Simulation summary

| crystal | symmetry | case | method | mean atomic volume [A^3/atom] | experiment |
|---|---|---|---|---|---|
| TiSiC2 | P-6m2 | - | LDA | 10.9 | - |
| AlB2P3 | Cmcm | - | LDA | 17.2 | - |
| NbTi3Si2Ge2 | Pm | -1.5% biaxial strain in the (001) plane | PBE | 15.5 | - |
| CrGaF5 | Immm | +4.5% biaxial strain in the (010) plane | PBEsol | 13.7 | - |
| rock-salt NaI | - | - | SevenNet-l3i5 (machine-learned potential) | 34.9 | volume = 33.90 Å³/atom (diffraction) |
| ordered ZnSn0.5Ge0.5O3 | R3 | -1.2% biaxial strain in the (0001) plane | LDA | 10.1 | - |
| PtNi2 | I4/mmm | - | SevenNet-l3i5 (machine-learned potential) | 12.7 | - |
| periclase (MgO) | - | - | r2SCAN+D3(BJ) | 9.2 | volume = 9.28 Å³/atom (77 K, diffraction) |